Relaxed structures from a DFT study of H on N's site in Si2CN4 (Aea2)

They can include metastable forms and reference structures, such as a clean host or a free molecule. Learned potentials proposed many of the starting structures, and made any amorphous part.

A periodic cell (C12HN47Si24, charge -4), relaxed in r2SCAN with forces of up to 0.25 eV/Å left:
84
Lattice="10.9346 0 0 5.4673 -6.963 -7.2743 5.4673 6.963 -7.2743" pbc="T T T"
H 12.48 0.364 -14.045
C 19.081 0.031 -11.853
N 18.888 1.222 -11.856
N 13.789 -1.186 -11.823
C 13.701 0.018 -11.785
N 19.251 -1.158 -11.746
N 13.631 1.219 -11.655
Si 7.59 -4.17 -9.711
Si 13.065 -4.226 -9.654
Si 15.86 -2.853 -9.652
Si 10.308 -2.811 -9.678
Si 11.493 2.803 -9.658
Si 8.726 4.113 -9.684
Si 16.811 2.929 -9.624
Si 14.082 4.364 -9.63
C 10.838 0.005 -9.46
N 16.195 -1.163 -9.425
N 10.473 -1.142 -9.446
C 16.314 0.047 -9.42
N 11.185 1.155 -9.405
N 16.439 1.256 -9.367
N 17.032 -3.878 -8.934
N 11.578 -3.634 -8.941
N 8.804 -3.227 -8.927
N 14.316 -3.199 -8.95
N 13.018 3.112 -8.942
N 7.463 3.197 -8.939
N 10.207 3.684 -8.947
N 15.672 4.014 -8.933
N 11.217 5.723 -7.395
Si 11.435 -4.251 -7.321
Si 14.201 -2.882 -7.263
Si 13.202 2.866 -7.256
Si 10.53 4.253 -7.323
N 11.229 -5.885 -7.232
Si 5.923 -4.672 -7.206
Si 8.626 -2.917 -7.24
Si 7.647 2.892 -7.247
Si 15.906 4.667 -7.249
N 8.266 -1.228 -6.992
N 13.972 -1.186 -7.018
C 8.118 -0.02 -7.028
C 13.781 0.012 -7.006
N 7.967 1.188 -7.025
N 16.144 6.239 -7.008
C 5.923 -6.452 -6.852
N 13.604 1.21 -6.937
N 7.452 -3.949 -6.505
N 12.895 -3.706 -6.492
N 15.662 -3.424 -6.52
N 10.163 -3.288 -6.513
N 11.639 3.143 -6.521
N 6.153 3.367 -6.526
N 8.943 3.834 -6.538
N 14.369 3.921 -6.533
Si 4.918 -2.903 -4.896
Si 10.319 -2.825 -4.857
Si 11.448 2.84 -4.853
Si 5.972 2.867 -4.896
Si 14.183 4.199 -4.864
Si 7.649 -4.168 -4.807
Si 13.057 -4.108 -4.836
N 5.284 -1.222 -4.776
N 10.771 -1.183 -4.757
C 5.439 -0.017 -4.772
N 5.578 1.187 -4.757
Si 8.712 4.145 -4.847
C 10.916 0.01 -4.67
N 11.085 1.202 -4.565
N 6.132 -3.796 -4.056
N 11.552 -3.746 -4.055
N 3.388 -3.176 -4.096
N 8.802 -3.073 -4.078
N 7.49 3.153 -4.094
N 12.959 3.213 -4.112
N 4.737 3.777 -4.078
N 10.227 3.804 -4.085
N 2.614 1.168 -2.363
C 2.769 -0.019 -2.249
N 2.955 -1.207 -2.126
N 7.961 -1.15 -2.003
N 7.81 1.163 -2.014
C 7.439 -0.023 -1.586
C 6.214 -0.059 -0.46

A periodic cell (C12HN47Si24, charge -3, atomic moments summing to 0.5 μB), relaxed in r2SCAN with forces of up to 0.23 eV/Å left:
84
Lattice="10.9346 0 0 5.4673 -6.963 -7.2743 5.4673 6.963 -7.2743" pbc="T T T"
H 12.476 0.287 -14.07
C 19.073 0.035 -11.854
N 18.898 1.228 -11.86
N 13.794 -1.187 -11.83
N 19.248 -1.155 -11.754
C 13.697 0.016 -11.801
N 13.597 1.218 -11.695
Si 7.607 -4.19 -9.706
Si 10.306 -2.804 -9.671
Si 11.494 2.795 -9.657
Si 8.729 4.099 -9.679
Si 13.061 -4.222 -9.649
Si 15.848 -2.855 -9.65
Si 16.82 2.914 -9.626
Si 14.078 4.374 -9.628
N 16.251 -1.185 -9.407
N 10.458 -1.139 -9.431
C 10.84 0.003 -9.445
C 16.336 0.03 -9.41
N 11.204 1.147 -9.4
N 16.424 1.242 -9.364
N 17.02 -3.922 -8.925
N 11.572 -3.635 -8.939
N 8.793 -3.222 -8.923
N 14.312 -3.186 -8.945
N 13.022 3.116 -8.946
N 7.466 3.179 -8.936
N 10.212 3.678 -8.945
N 15.681 4.018 -8.932
N 11.226 5.721 -7.405
Si 11.429 -4.253 -7.318
Si 14.18 -2.863 -7.262
Si 13.208 2.875 -7.258
Si 10.537 4.255 -7.322
Si 15.9 4.619 -7.268
N 11.227 -5.887 -7.228
Si 5.903 -4.563 -7.247
Si 8.626 -2.906 -7.237
Si 7.656 2.89 -7.243
N 16.116 6.27 -7.115
C 5.939 -6.52 -6.999
N 8.253 -1.227 -6.983
N 13.985 -1.17 -7.012
C 8.101 -0.019 -7.013
C 13.793 0.028 -6.999
N 7.941 1.188 -7.003
N 13.622 1.227 -6.93
N 7.428 -3.946 -6.512
N 12.888 -3.694 -6.489
N 15.654 -3.413 -6.512
N 10.154 -3.291 -6.51
N 11.652 3.151 -6.516
N 6.159 3.401 -6.519
N 8.951 3.829 -6.533
N 14.378 3.941 -6.526
Si 4.917 -2.886 -4.878
Si 10.326 -2.824 -4.858
Si 11.446 2.83 -4.854
Si 5.968 2.877 -4.886
Si 7.659 -4.151 -4.803
Si 13.054 -4.103 -4.835
N 5.292 -1.213 -4.772
N 10.784 -1.189 -4.759
C 5.438 -0.006 -4.777
N 5.568 1.199 -4.77
Si 8.718 4.139 -4.843
Si 14.172 4.2 -4.848
C 10.923 0.005 -4.672
N 11.085 1.197 -4.562
N 6.129 -3.814 -4.068
N 11.549 -3.753 -4.052
N 3.386 -3.169 -4.095
N 8.805 -3.068 -4.074
N 7.489 3.155 -4.092
N 12.954 3.205 -4.098
N 4.734 3.793 -4.076
N 10.232 3.798 -4.076
N 2.598 1.151 -2.311
C 2.765 -0.038 -2.221
N 2.946 -1.224 -2.104
N 7.978 -1.139 -1.992
N 7.824 1.172 -1.995
C 7.448 -0.014 -1.577
C 6.219 -0.057 -0.457

A periodic cell (C12HN47Si24, charge -4), relaxed in r2SCAN with forces of up to 0.30 eV/Å left:
84
Lattice="10.9346 0 0 5.4673 -6.963 -7.2743 5.4673 6.963 -7.2743" pbc="T T T"
C 10.938 -0.015 -14.359
C 16.405 -0.016 -14.313
N 13.954 1.187 -12.222
C 13.899 0.005 -12.035
C 19.099 0.016 -11.883
N 18.888 1.2 -11.897
N 13.766 -1.199 -11.758
N 19.283 -1.18 -11.816
H 10.664 2.183 -11.633
Si 11.555 2.805 -10.023
Si 7.673 -4.131 -9.678
Si 13.125 -4.106 -9.694
Si 10.424 -2.751 -9.71
Si 15.863 -2.823 -9.68
Si 16.915 2.845 -9.69
Si 8.763 4.125 -9.705
Si 14.184 4.168 -9.716
N 10.8 -1.158 -9.461
N 16.275 -1.186 -9.47
C 16.401 0.013 -9.465
N 16.542 1.209 -9.397
C 11.016 0.039 -9.306
N 11.24 1.206 -9.136
N 17.082 -3.787 -8.96
N 8.902 -3.134 -8.992
N 14.329 -3.124 -8.956
N 11.614 -3.761 -8.947
N 7.487 3.184 -8.936
N 12.96 3.339 -8.896
N 10.201 3.748 -8.901
N 15.708 3.804 -8.931
Si 11.482 -4.141 -7.276
Si 8.737 -2.871 -7.292
Si 7.659 2.81 -7.268
Si 13.107 2.877 -7.294
Si 10.367 4.109 -7.285
N 5.569 -5.788 -7.184
Si 6.006 -4.117 -7.221
Si 14.223 -2.783 -7.247
Si 15.873 4.14 -7.248
N 11.177 -5.796 -7.08
N 13.73 -1.156 -7.067
C 13.644 0.047 -7.062
N 8.421 -1.209 -7.006
C 8.226 -0.021 -7.043
N 8.038 1.173 -7.025
N 13.561 1.254 -7.006
N 10.722 5.762 -6.951
N 5.371 5.743 -6.939
N 7.584 -3.878 -6.643
N 15.709 -3.145 -6.557
N 12.978 -3.759 -6.519
N 10.258 -3.199 -6.533
N 6.132 3.121 -6.511
N 11.606 3.188 -6.486
N 8.859 3.769 -6.484
N 14.348 3.818 -6.5
Si 7.385 -4.201 -4.759
Si 13.136 -4.081 -4.827
Si 10.329 -2.855 -4.845
Si 5.987 2.749 -4.82
Si 11.46 2.822 -4.826
Si 8.705 4.184 -4.821
Si 14.209 4.16 -4.83
Si 5.226 -3.143 -4.701
N 5.168 -1.198 -4.738
N 10.816 -1.209 -4.674
C 5.418 -0.038 -4.625
C 10.952 -0.015 -4.638
N 5.659 1.169 -4.454
N 11.092 1.187 -4.549
N 11.576 -3.796 -4.098
N 3.367 -3.122 -4.101
N 8.827 -3.129 -4.108
N 7.509 3.17 -4.095
N 12.982 3.188 -4.091
N 4.792 3.796 -4.104
N 10.235 3.779 -4.083
N 8.523 -1.111 -2.168
C 2.739 0.002 -2.182
C 8.273 0.063 -2.172
N 2.629 1.208 -2.196
N 2.846 -1.195 -2.108
N 8.053 1.248 -2.106

A periodic cell (C12HN47Si24, charge -3, atomic moments summing to 0.4 μB), relaxed in r2SCAN with forces of up to 0.20 eV/Å left:
84
Lattice="10.9346 0 0 5.4673 -6.963 -7.2743 5.4673 6.963 -7.2743" pbc="T T T"
C 10.896 -0.021 -14.37
C 16.398 0.001 -14.328
N 13.963 1.184 -12.137
C 13.902 -0.004 -11.98
C 19.087 -0.016 -11.906
N 18.94 1.177 -11.939
N 13.81 -1.211 -11.757
N 19.212 -1.216 -11.822
Si 11.594 2.905 -10.049
Si 13.119 -4.087 -9.674
Si 15.88 -2.835 -9.662
Si 10.384 -2.721 -9.675
Si 16.937 2.818 -9.672
Si 8.758 4.109 -9.69
Si 14.243 4.214 -9.709
Si 7.662 -4.151 -9.647
N 16.273 -1.198 -9.462
N 10.667 -1.097 -9.433
C 16.413 -0.003 -9.446
C 10.973 0.092 -9.428
N 16.564 1.192 -9.369
N 11.26 1.257 -9.369
N 17.09 -3.78 -8.903
N 11.614 -3.695 -8.936
N 8.883 -3.165 -8.927
N 14.346 -3.133 -8.935
N 7.514 3.153 -8.917
N 12.957 3.424 -8.921
N 10.245 3.789 -8.932
N 15.74 3.792 -8.912
Si 11.471 -4.125 -7.279
Si 13.11 2.907 -7.322
Si 10.388 4.128 -7.292
N 5.49 -5.794 -7.243
Si 5.972 -4.142 -7.169
Si 8.71 -2.877 -7.225
Si 14.203 -2.765 -7.242
Si 7.675 2.798 -7.243
Si 15.886 4.133 -7.232
N 11.151 -5.777 -7.106
N 13.72 -1.142 -7.063
C 13.623 0.06 -7.123
N 13.524 1.263 -7.14
N 8.373 -1.223 -6.953
C 8.215 -0.031 -6.999
N 8.061 1.168 -6.986
N 10.722 5.778 -6.952
N 5.359 5.742 -6.914
N 7.525 -3.848 -6.511
N 12.971 -3.753 -6.515
N 10.248 -3.207 -6.511
N 15.695 -3.105 -6.52
N 6.151 3.134 -6.488
N 11.622 3.202 -6.492
N 8.884 3.768 -6.487
N 14.359 3.794 -6.49
H 5.84 -4.724 -5.064
Si 13.137 -4.122 -4.838
Si 10.385 -2.854 -4.833
Si 5.986 2.79 -4.798
Si 11.471 2.809 -4.829
Si 14.195 4.136 -4.817
Si 8.732 4.162 -4.816
Si 7.489 -4.251 -4.699
Si 5.097 -2.963 -4.718
N 10.912 -1.23 -4.674
C 11 -0.03 -4.652
N 5.05 -1.147 -4.642
C 5.346 0.01 -4.576
N 11.096 1.175 -4.581
N 5.621 1.202 -4.459
N 11.603 -3.831 -4.083
N 3.376 -3.176 -4.091
N 8.895 -3.123 -4.085
N 7.514 3.177 -4.08
N 12.986 3.15 -4.068
N 4.783 3.821 -4.076
N 10.25 3.758 -4.066
N 8.641 -1.059 -2.191
C 2.711 -0.02 -2.168
C 8.295 0.092 -2.164
N 2.818 -1.22 -2.141
N 2.595 1.184 -2.136
N 7.973 1.252 -2.074

A periodic cell (C12HN47Si24, charge -3, atomic moments summing to 0.5 μB), relaxed in r2SCAN with forces of up to 0.21 eV/Å left:
84
Lattice="10.9346 0 0 5.4673 -6.963 -7.2743 5.4673 6.963 -7.2743" pbc="T T T"
C 16.407 -0.005 -14.312
N 19.042 1.224 -11.955
N 13.988 -1.229 -11.872
C 19.125 0.024 -11.876
C 13.632 -0.075 -11.826
N 19.192 -1.179 -11.738
N 13.283 1.078 -11.706
Si 7.745 -4.419 -9.704
Si 16.92 2.69 -9.673
Si 11.445 2.879 -9.685
Si 14.237 4.132 -9.735
Si 13.154 -4.112 -9.645
Si 15.956 -3.002 -9.587
Si 10.36 -2.792 -9.645
Si 8.619 4.178 -9.578
C 16.456 -0.161 -9.469
N 16.451 1.053 -9.496
N 16.461 -1.368 -9.411
C 10.901 0.037 -9.392
N 11.179 1.213 -9.387
N 10.617 -1.137 -9.335
N 17.103 -4.113 -8.99
N 8.862 -3.268 -8.951
N 15.729 3.728 -8.968
N 11.631 -3.727 -8.919
N 14.384 -3.178 -8.889
N 7.526 2.917 -8.924
N 12.967 3.292 -8.937
N 10.209 3.766 -8.898
Si 6.261 -5.103 -7.515
N 13.435 -1.033 -7.379
Si 16.073 4.413 -7.355
N 5.726 5.96 -7.355
Si 8.63 -3.017 -7.267
Si 13.25 2.981 -7.261
Si 11.491 -4.13 -7.249
Si 14.186 -2.608 -7.229
C 13.561 0.158 -7.208
Si 7.65 2.693 -7.225
Si 10.394 4.124 -7.244
N 11.243 -5.798 -7.025
N 13.678 1.354 -7.014
N 10.662 5.784 -6.978
N 8.2 -1.383 -6.925
C 8.061 -0.18 -6.937
N 7.917 1.025 -6.883
H 15.958 -5.058 -6.725
N 7.509 -4.132 -6.568
N 14.463 4.019 -6.552
N 12.964 -3.657 -6.489
N 10.195 -3.263 -6.522
N 6.178 3.229 -6.492
N 11.704 3.256 -6.498
N 8.932 3.622 -6.467
N 15.591 -2.565 -6.405
Si 7.548 -4.242 -4.856
Si 13.162 -4.084 -4.829
Si 10.372 -2.916 -4.85
Si 4.851 -2.635 -4.785
Si 11.552 2.766 -4.844
Si 5.997 2.878 -4.824
Si 8.803 4.069 -4.805
Si 14.23 4.198 -4.839
C 10.966 -0.084 -4.692
N 11.186 1.103 -4.744
N 10.727 -1.267 -4.621
N 5.581 1.271 -4.539
C 5.432 0.083 -4.349
N 11.601 -3.874 -4.086
N 6.084 -3.734 -4.094
N 8.842 -3.285 -4.129
N 5.302 -1.093 -4.109
N 13.086 3.081 -4.12
N 7.526 3.195 -4.051
N 4.817 3.894 -4.07
N 3.372 -3.141 -3.99
N 10.298 3.657 -4.037
N 8.499 -1.16 -2.3
C 8.255 0.019 -2.235
N 8.01 1.198 -2.136
N 2.692 1.011 -2.014
N 2.632 -1.329 -1.887
C 2.16 -0.15 -1.552
C 1.034 0 -0.58

A periodic cell (C12HN47Si24, charge -3, atomic moments summing to 0.5 μB), relaxed in r2SCAN with forces of up to 0.18 eV/Å left:
84
Lattice="10.9346 0 0 5.4673 -6.963 -7.2743 5.4673 6.963 -7.2743" pbc="T T T"
C 16.432 0.039 -14.359
C 20.54 -0.118 -13.453
C 19.553 -0.14 -12.378
C 13.714 0.073 -11.914
N 19.043 1.022 -11.915
N 13.563 1.267 -11.911
N 19.162 -1.31 -11.845
N 13.871 -1.124 -11.846
Si 7.716 -4.109 -9.7
Si 13.196 -4.114 -9.715
Si 10.448 -2.813 -9.747
Si 15.957 -2.776 -9.681
Si 11.508 2.842 -9.738
Si 16.971 2.876 -9.68
Si 8.786 4.157 -9.749
Si 14.255 4.159 -9.678
C 10.963 0.02 -9.577
N 10.879 -1.182 -9.546
N 11.067 1.222 -9.538
N 16.185 -1.112 -9.421
C 16.393 0.074 -9.41
N 16.547 1.271 -9.308
N 11.685 -3.745 -8.964
N 17.178 -3.703 -8.959
N 14.428 -3.189 -8.958
N 8.961 -3.147 -8.951
N 13.029 3.141 -8.969
N 7.562 3.245 -8.952
N 10.3 3.81 -8.963
N 15.776 3.898 -8.925
Si 6.075 -4.416 -7.269
Si 11.527 -4.111 -7.285
Si 14.281 -2.896 -7.258
Si 8.816 -2.735 -7.284
Si 13.121 2.712 -7.293
Si 7.697 2.933 -7.276
Si 10.463 4.178 -7.286
N 13.166 1.026 -7.157
Si 15.801 4.271 -7.185
N 11.022 -5.72 -7.084
N 8.575 -1.056 -7.113
C 13.546 -0.117 -7.097
C 8.317 0.121 -7.085
N 10.876 5.799 -7.057
N 13.885 -1.265 -6.988
N 8.074 1.301 -6.995
N 15.757 5.81 -6.674
H 15.317 -6.09 -6.56
N 13.039 -3.847 -6.541
N 7.595 -3.618 -6.521
N 15.792 -3.187 -6.547
N 10.345 -3.104 -6.529
N 11.632 3.175 -6.528
N 6.21 3.319 -6.533
N 14.395 3.475 -6.514
N 8.94 3.878 -6.531
Si 13.248 -4.374 -4.86
Si 7.739 -4.048 -4.893
Si 4.961 -2.83 -4.899
Si 6.057 2.853 -4.891
Si 14.208 4.123 -4.896
Si 10.515 -2.826 -4.833
Si 11.501 2.836 -4.835
Si 8.791 4.216 -4.846
C 5.527 0.003 -4.696
N 5.801 1.179 -4.743
N 5.26 -1.17 -4.602
N 10.904 -1.19 -4.552
C 10.951 0.017 -4.607
N 10.98 1.224 -4.607
N 11.703 -3.83 -4.1
N 6.234 -3.708 -4.113
N 3.474 -3.235 -4.117
N 8.978 -3.145 -4.084
N 13.037 3.051 -4.119
N 7.574 3.225 -4.116
N 4.805 3.693 -4.099
N 10.306 3.854 -4.101
N 2.987 -1.161 -2.245
N 8.269 -1.201 -2.186
C 2.817 0.035 -2.197
C 8.175 0.001 -2.214
N 8.042 1.2 -2.221
N 2.66 1.225 -2.09

A periodic cell (C12HN47Si24, charge -4), relaxed in r2SCAN with forces of up to 0.24 eV/Å left:
84
Lattice="10.9346 0 0 5.4673 -6.963 -7.2743 5.4673 6.963 -7.2743" pbc="T T T"
C 16.406 -0.008 -14.316
N 19.039 1.218 -11.953
N 13.994 -1.219 -11.868
C 19.131 0.019 -11.875
C 13.631 -0.066 -11.835
N 19.202 -1.184 -11.733
N 13.29 1.088 -11.706
Si 7.756 -4.426 -9.689
Si 10.363 -2.795 -9.653
Si 16.918 2.694 -9.671
Si 11.439 2.887 -9.69
Si 14.243 4.125 -9.733
Si 13.154 -4.115 -9.649
Si 15.96 -3.012 -9.59
Si 8.593 4.219 -9.577
C 16.455 -0.165 -9.48
N 16.465 1.048 -9.513
N 16.445 -1.371 -9.418
N 10.654 -1.14 -9.36
C 10.922 0.037 -9.413
N 11.19 1.215 -9.4
N 17.11 -4.099 -9
N 8.862 -3.227 -8.962
N 15.718 3.702 -8.967
N 11.633 -3.732 -8.92
N 14.385 -3.185 -8.891
N 7.524 2.919 -8.927
N 12.958 3.301 -8.939
N 10.199 3.763 -8.905
Si 6.291 -5.158 -7.548
N 13.405 -1.044 -7.403
Si 11.494 -4.136 -7.251
Si 8.635 -3.018 -7.274
Si 13.235 2.98 -7.263
Si 10.377 4.122 -7.254
Si 16.066 4.434 -7.342
N 5.712 5.926 -7.282
Si 14.182 -2.609 -7.235
C 13.532 0.147 -7.229
Si 7.635 2.694 -7.231
N 11.254 -5.804 -7.022
N 13.649 1.342 -7.034
N 10.665 5.78 -6.982
N 8.226 -1.377 -6.918
C 8.09 -0.174 -6.939
N 7.955 1.031 -6.89
H 15.988 -5.02 -6.752
N 7.515 -4.109 -6.57
N 12.97 -3.665 -6.491
N 10.204 -3.264 -6.525
N 6.153 3.166 -6.499
N 11.685 3.248 -6.503
N 8.915 3.631 -6.471
N 14.444 3.996 -6.546
N 15.576 -2.517 -6.399
Si 7.545 -4.233 -4.871
Si 10.371 -2.919 -4.851
Si 13.164 -4.087 -4.826
Si 4.842 -2.632 -4.782
Si 11.553 2.767 -4.843
Si 5.997 2.865 -4.829
Si 8.797 4.078 -4.811
Si 14.228 4.186 -4.843
C 10.966 -0.085 -4.687
N 11.184 1.101 -4.741
N 10.727 -1.269 -4.627
N 5.599 1.259 -4.497
C 5.442 0.072 -4.316
N 11.599 -3.878 -4.09
N 6.08 -3.732 -4.1
N 8.841 -3.282 -4.132
N 5.312 -1.106 -4.083
N 13.085 3.08 -4.125
N 7.524 3.202 -4.054
N 4.815 3.878 -4.073
N 3.371 -3.145 -3.989
N 10.291 3.657 -4.044
N 8.498 -1.162 -2.317
C 8.262 0.016 -2.246
N 8.014 1.197 -2.148
N 2.609 -1.296 -1.927
N 2.738 1.067 -1.873
C 2.124 -0.129 -1.474
C 1.042 0.004 -0.555

A periodic cell (C12HN47Si24, charge -3, atomic moments summing to 0.5 μB), relaxed in r2SCAN with forces of up to 0.23 eV/Å left:
84
Lattice="10.9346 0 0 5.4673 -6.963 -7.2743 5.4673 6.963 -7.2743" pbc="T T T"
C 16.444 0.029 -14.262
N 19.255 -1.211 -11.868
C 13.664 0.01 -11.879
C 19.191 -0.007 -11.896
N 13.476 1.2 -11.895
N 13.854 -1.184 -11.799
N 19.102 1.197 -11.827
Si 10.474 -2.797 -9.669
Si 16.987 2.793 -9.677
Si 11.51 2.868 -9.695
Si 8.782 4.188 -9.683
Si 14.237 4.199 -9.674
Si 13.201 -4.354 -9.632
Si 7.72 -4.091 -9.649
Si 15.92 -2.882 -9.637
C 10.969 0.039 -9.488
N 11.033 1.244 -9.482
N 10.897 -1.165 -9.436
N 16.254 -1.225 -9.4
C 16.506 -0.049 -9.45
N 16.773 1.128 -9.448
N 11.66 -3.789 -8.93
N 17.155 -3.806 -8.916
N 14.391 -3.215 -8.944
N 8.937 -3.083 -8.924
N 13.02 3.125 -8.939
N 7.564 3.227 -8.931
N 15.739 3.662 -8.941
N 10.292 3.829 -8.919
H 15.036 -6.032 -7.277
Si 11.521 -4.13 -7.26
Si 14.276 -2.869 -7.272
Si 13.156 2.781 -7.266
Si 15.807 4.312 -7.327
Si 6.058 -4.442 -7.181
Si 8.801 -2.717 -7.238
Si 7.661 2.949 -7.236
Si 10.454 4.17 -7.237
N 15.737 5.943 -7.243
C 13.627 -0.058 -7.051
N 13.818 -1.245 -7.029
N 8.563 -1.035 -7.047
C 8.239 0.127 -7.017
N 13.412 1.129 -7.014
N 10.853 5.791 -6.972
N 11.066 -5.734 -6.916
N 7.918 1.291 -6.941
N 13.037 -3.807 -6.499
N 7.585 -3.628 -6.496
N 10.336 -3.11 -6.512
N 15.775 -3.149 -6.521
N 11.645 3.17 -6.493
N 6.19 3.442 -6.502
N 14.383 3.67 -6.485
N 8.938 3.833 -6.483
Si 7.715 -4.091 -4.867
Si 4.986 -2.767 -4.877
Si 6.033 2.906 -4.869
Si 14.235 4.13 -4.852
Si 13.215 -4.148 -4.83
Si 10.46 -2.839 -4.813
N 5.549 1.277 -4.796
Si 11.507 2.816 -4.808
Si 8.753 4.14 -4.78
C 5.443 0.078 -4.704
N 5.289 -1.116 -4.598
C 11.002 -0.019 -4.564
N 11.14 1.181 -4.566
N 10.887 -1.217 -4.523
N 11.691 -3.82 -4.086
N 6.208 -3.707 -4.084
N 8.969 -3.23 -4.076
N 3.477 -3.147 -4.077
N 7.547 3.133 -4.065
N 13.028 3.173 -4.07
N 4.814 3.829 -4.067
N 10.287 3.781 -4.066
N 8.33 -1.214 -2.265
C 2.844 0.059 -2.167
N 2.952 -1.144 -2.147
N 2.758 1.26 -2.138
N 7.975 1.069 -1.986
C 8.581 -0.08 -1.612
C 9.486 -0.055 -0.464

A periodic cell (C12HN47Si24, charge +2), relaxed in r2SCAN with forces of up to 0.34 eV/Å left:
84
Lattice="10.9346 0 0 5.4673 -6.963 -7.2743 5.4673 6.963 -7.2743" pbc="T T T"
C 16.399 -0.003 -14.333
C 11.279 -0.28 -13.735
H 11.828 0.521 -13.213
N 13.336 1.167 -12.13
C 13.664 0.007 -11.97
N 13.856 -1.171 -11.854
N 19.258 -1.197 -11.868
C 19.122 0.002 -11.9
N 19.011 1.202 -11.88
Si 15.82 -2.74 -9.777
Si 7.676 -4.169 -9.732
Si 13.151 -4.149 -9.735
Si 10.426 -2.831 -9.739
Si 11.455 2.805 -9.721
Si 16.932 2.843 -9.742
Si 8.723 4.146 -9.713
Si 14.17 4.154 -9.733
C 10.946 -0.019 -9.478
C 16.35 0.051 -9.478
N 11.128 1.172 -9.481
N 16.48 1.246 -9.454
N 10.767 -1.211 -9.423
N 16.211 -1.147 -9.426
N 11.63 -3.817 -8.994
N 17.088 -3.669 -8.995
N 8.912 -3.221 -8.995
N 14.34 -3.13 -8.991
N 7.503 3.173 -8.977
N 12.976 3.164 -8.98
N 10.239 3.776 -8.98
N 15.713 3.835 -8.988
Si 6.103 -3.532 -7.355
Si 11.477 -4.169 -7.315
Si 8.826 -2.78 -7.344
Si 14.137 -2.787 -7.32
Si 7.68 2.817 -7.308
Si 13.107 2.816 -7.302
Si 15.824 3.991 -7.316
Si 10.404 4.149 -7.308
N 8.325 -1.194 -7.133
C 8.192 0.006 -7.103
N 11.069 -5.769 -7.004
N 13.807 -1.178 -7.002
C 13.673 0.021 -7.044
N 8.028 1.195 -7.017
N 13.552 1.218 -7.019
N 5.347 5.753 -6.952
N 10.785 5.765 -7.043
N 12.99 -3.807 -6.561
N 7.535 -3.691 -6.558
N 10.286 -3.157 -6.562
N 6.152 3.171 -6.554
N 11.601 3.158 -6.553
N 8.874 3.813 -6.566
N 14.329 3.813 -6.557
N 15.681 -3.133 -6.532
Si 7.657 -4.112 -4.875
Si 13.146 -4.141 -4.878
Si 10.413 -2.817 -4.88
Si 5.996 2.819 -4.865
Si 11.453 2.801 -4.879
Si 8.73 4.143 -4.892
Si 14.179 4.147 -4.862
Si 4.922 -2.791 -4.821
N 5.368 -1.191 -4.626
N 10.723 -1.191 -4.592
C 5.479 0.01 -4.638
C 10.884 0.003 -4.621
N 5.598 1.207 -4.601
N 11.033 1.199 -4.583
N 10.249 3.819 -4.151
N 6.14 -3.799 -4.133
N 11.629 -3.786 -4.138
N 8.896 -3.21 -4.125
N 3.409 -3.147 -4.12
N 12.981 3.142 -4.129
N 7.515 3.183 -4.137
N 4.785 3.817 -4.149
N 8.32 -1.193 -2.203
C 2.662 -0.011 -2.164
C 8.215 0.008 -2.233
N 8.121 1.209 -2.194
N 2.917 -1.186 -2.148
N 2.373 1.162 -2.091

A periodic cell (C12HN47Si24, charge -1, atomic moments summing to 0.5 μB), relaxed in r2SCAN with forces of up to 0.14 eV/Å left:
84
Lattice="10.9346 0 0 5.4673 -6.963 -7.2743 5.4673 6.963 -7.2743" pbc="T T T"
C 16.402 -0.003 -14.272
N 13.828 -1.236 -11.866
N 18.997 1.245 -11.885
C 13.653 -0.045 -11.835
C 19.142 0.051 -11.826
N 19.271 -1.141 -11.689
N 13.491 1.146 -11.727
Si 7.656 -4.176 -9.689
Si 13.111 -4.126 -9.664
Si 8.75 4.132 -9.659
Si 14.216 4.179 -9.674
Si 15.9 -2.86 -9.643
Si 10.357 -2.813 -9.639
Si 11.506 2.812 -9.639
Si 16.9 2.858 -9.639
N 16.327 -1.216 -9.402
C 10.934 -0.003 -9.378
C 16.401 -0.004 -9.427
N 11.156 1.182 -9.35
N 16.476 1.208 -9.404
N 10.712 -1.187 -9.335
N 17.054 -3.945 -8.923
N 11.592 -3.774 -8.911
N 8.835 -3.189 -8.905
N 14.344 -3.155 -8.925
N 7.522 3.153 -8.925
N 13.027 3.187 -8.906
N 10.268 3.769 -8.912
N 15.75 3.936 -8.922
C 16.472 -6.489 -7.563
Si 5.912 -4.588 -7.269
Si 11.435 -4.127 -7.234
Si 8.619 -2.887 -7.222
Si 14.237 -2.83 -7.234
Si 7.618 2.833 -7.232
Si 13.244 2.89 -7.22
Si 10.426 4.121 -7.236
Si 15.941 4.592 -7.249
N 11.128 -5.774 -6.963
N 14.023 -1.15 -6.97
C 8.035 -0.046 -6.983
C 13.83 0.048 -6.983
N 7.838 1.151 -6.97
N 10.741 5.768 -6.975
N 5.31 6.221 -6.967
N 8.217 -1.244 -6.944
N 13.653 1.247 -6.943
N 7.462 -3.969 -6.505
N 12.933 -3.695 -6.487
N 15.699 -3.4 -6.492
N 10.179 -3.197 -6.498
N 11.678 3.187 -6.498
N 6.156 3.397 -6.498
N 8.926 3.699 -6.488
N 14.394 3.977 -6.506
Si 4.963 -2.865 -4.863
Si 5.961 2.877 -4.867
Si 7.656 -4.206 -4.813
Si 13.129 -4.094 -4.819
Si 10.374 -2.827 -4.828
Si 11.488 2.827 -4.826
Si 8.732 4.099 -4.821
Si 14.203 4.226 -4.816
N 5.363 -1.205 -4.724
C 5.466 0.004 -4.742
N 5.57 1.212 -4.725
N 10.737 -1.188 -4.614
C 10.934 0.001 -4.624
N 11.131 1.19 -4.583
N 11.61 -3.767 -4.059
N 8.87 -3.199 -4.076
N 3.433 -3.143 -4.071
N 7.488 3.159 -4.072
N 12.99 3.213 -4.082
N 10.249 3.765 -4.061
N 6.158 -3.807 -4.045
N 4.763 3.809 -4.043
N 2.697 1.182 -2.272
N 8.267 -1.176 -2.207
C 2.8 -0.015 -2.191
C 8.145 0.021 -2.177
N 2.931 -1.209 -2.07
N 7.998 1.215 -2.105
H 11.007 0.473 -1.389
